When CaHfN2 [P6_3/mmc] is calculated with hybrid DFT (HSE06), the computed least direct gap is 2.25 eV, the density is 7.88 g/cm³ and the energy above competing phases is 30 meV/atom. We ran r2SCAN+D4 on PtSeS [P2_12_12_1] and found that its computed least direct gap is 1.50 eV. We ran DFT (PBE) on RbCuHfSe3 [Cmcm] and found that its computed least direct gap is 0.38 eV. Experiment gives RbCuHfSe3 (Cmcm) a band gap of 1.2 eV (powder, diffuse reflectance). We ran hybrid DFT (HSE06) on SmHoIn2O6 [Amm2] (remark: 4f levels left out) and found that its computed least direct gap is 4.32 eV. We ran r2SCAN+rVV10 on SrAu2O2 [I4_1/amd] and found that its computed least direct gap is 1.67 eV. We ran r2SCANh on CsInSe2 [C2/c] and found that its computed least direct gap is 3.10 eV and its density is 4.38 g/cm³. When ZnCo4O5 [I-4m2] is calculated with hybrid DFT (HSE06), the computed least direct gap is 2.41 eV and the density is 5.33 g/cm³. We ran DFT (r2SCAN) on 6H-perovskite Ba3YRu2O9 and found that its computed least direct gap is 0.81 eV. When Cs3CoF6 [I4/m] (NM calculation) is calculated with r2SCAN+U, the computed least direct gap is 3.93 eV. When Li4BeN2 [Immm] is calculated with hybrid DFT (HSE06), the computed least direct gap is 2.58 eV. We ran hybrid DFT (HSE06) on As2SeS2 [P2_1/c] and found that its computed least direct gap is 2.62 eV. We ran hybrid DFT (HSE06) on CaSn2F6 [P-1] and found that its computed least direct gap is 4.37 eV. We ran DFT (r2SCAN) on Gd3(BO3)S3 [P-1] and found that its computed least direct gap is 1.86 eV. When Ba2PdO3 [Immm] is calculated with r2SCANh, the computed least direct gap is 1.75 eV and the density is 6.83 g/cm³. We ran hybrid DFT (HSE06) on Cs5BiO5 [Cm] and found that its computed least direct gap is 2.74 eV. When RaAg2SnTe4 [Ama2] is calculated with hybrid DFT (HSE06), the computed least direct gap is 1.55 eV.